Li2ZnGeTe4 (I-4, tetragonal); r2SCAN meta-GGA; calculated lowest direct band-gap energy E_dir 1.620 eV
GeSSe (P-3m1, trigonal), same cell size and shape as HfSSe; HSE06 hybrid DFT; calculated lowest direct band-gap energy E_dir 1.205 eV
ordered Mg0.25Cd0.25Zn0.5O (I-42m, tetragonal); r2SCAN meta-GGA; calculated lowest direct band-gap energy E_dir 1.330 eV
ordered Mg2Ge0.5Sn0.5 (R-3m, rhombohedral); GW (G0W0@r²SCAN); calculated lowest direct band-gap energy E_dir 1.029 eV
PbHgSTe (Pmm2); HSE06 hybrid DFT; calculated lowest direct band-gap energy E_dir 1.494 eV; reciprocal of the direction-averaged inverse hole effective mass 0.760 mₑ
Sn7S5Se2 (R-3m); r²SCAN+SOC; calculated lowest direct band-gap energy E_dir 0.172 eV
strontium titanium nitride (SrTiN2) (P4/nmm, tetragonal); HSE06 hybrid DFT; calculated lowest direct band-gap energy E_dir 1.920 eV; vs experimental value: band gap 1.63 eV (polycrystal, optical absorption edge)
Hg2MgSTe2 (Cm, monoclinic); r2SCAN meta-GGA; calculated lowest direct band-gap energy E_dir 0.455 eV
B6P2AsSb3 (P3m1); mTASK; calculated lowest direct band-gap energy E_dir 1.034 eV
lithium yttrium rhodium antimonide (LiYRhSb) (F-43m, cubic), same cell size and shape as LiScRhSb; HSE06 hybrid DFT; calculated lowest direct band-gap energy E_dir 1.665 eV
Fr3Cs3H2Cl4 (C2/m, monoclinic); r²SCANh; calculated lowest direct band-gap energy E_dir 3.892 eV
lead(IV) sulfide (Pa-3, cubic); HSE06 hybrid DFT; calculated lowest direct band-gap energy E_dir 1.868 eV
La2Zn2AsSbO2 (P4mm, tetragonal); r²SCAN0; calculated lowest direct band-gap energy E_dir 1.707 eV
KH2N (P2_1/m, monoclinic); SG4; calculated lowest direct band-gap energy E_dir 2.217 eV
CdSnS2 (C2/m); r2SCAN meta-GGA (remark: doubtful: the gap is so narrow that the bands may be crossed or inverted); calculated lowest direct band-gap energy E_dir 0.917 eV
barium aluminum oxide (Ba3Al4O9) (R-3m, rhombohedral); PBE0-1/3; calculated lowest direct band-gap energy E_dir 7.219 eV
6H-zinc sulfide (P6_3mc, hexagonal); HSE06 hybrid DFT; calculated lowest direct band-gap energy E_dir 3.409 eV; vs experimental value: band gap 3.84 eV (6H)
K-Na-Bi compound K2NaBi (P6_3/mmc, hexagonal), biaxially strained by -1% in the (0001) plane; r²SCANh; calculated lowest direct band-gap energy E_dir 0.694 eV
potassium lithium thorium oxide (K2Li2ThO4) (C2/m, monoclinic); M08-SO; calculated lowest direct band-gap energy E_dir 6.612 eV
AgIn4AlTe8 (P-42m); optB88-vdW; calculated lowest direct band-gap energy E_dir 0.277 eV
CaCuTeF (P4/nmm, tetragonal), biaxially strained by +1.5% in the (001) plane; HSE06 hybrid DFT; calculated lowest direct band-gap energy E_dir 2.588 eV; strain energy Es 2.487 meV per atom; mean in-plane stress (negative in compression) 1.359 GPa
Hf2SnS2Se4 (P3m1), -1.5% biaxial strain in the (0001) plane; HISS; calculated lowest direct band-gap energy E_dir 2.285 eV
beryllium hydride (I-42d, tetragonal); GW (G0W0@PBE); calculated lowest direct band-gap energy E_dir 8.402 eV
GaAsSiTe (P3m1, trigonal); GW (G0W0@HSE06); calculated lowest direct band-gap energy E_dir 1.134 eV
Al4NP2As (Pm); HSE06 hybrid DFT; calculated lowest direct band-gap energy E_dir 0.490 eV
Ba2LaTaO6 (C2/m); DD-RSH-CAM; calculated lowest direct band-gap energy E_dir 6.366 eV
silver zinc aluminum sulfide (AgZn2AlS4) (I-42m, tetragonal), same cell size and shape as NaZn2AlS4; GGA-PBEsol; calculated lowest direct band-gap energy E_dir 1.580 eV
barium tungsten fluoride (BaWF6) (R-3m, rhombohedral); HSE06 hybrid DFT (remark: doubtful: a missing or small moment may come from starting with too little spin, or none); calculated lowest direct band-gap energy E_dir 1.650 eV
cesium mercury lead selenide (Cs2HgPbSe4) (I-4, tetragonal); DD-r²SCANH; calculated lowest direct band-gap energy E_dir 1.451 eV
In2Ga4NP4As (P1, triclinic), biaxially strained by +1% in the (100) plane; HSE06 hybrid DFT; calculated lowest direct band-gap energy E_dir 0.949 eV; strain energy Es 2.023 meV per atom; mean in-plane stress (negative in compression) 1.562 GPa
barium lanthanum titanium oxide (BaLa2TiO6) (R3, rhombohedral); PBE0; calculated lowest direct band-gap energy E_dir 5.911 eV
ordered Cd0.25Hg0.75Se0.25Te0.75 (R3m, rhombohedral); HSE06 hybrid DFT; calculated lowest direct band-gap energy E_dir 0.246 eV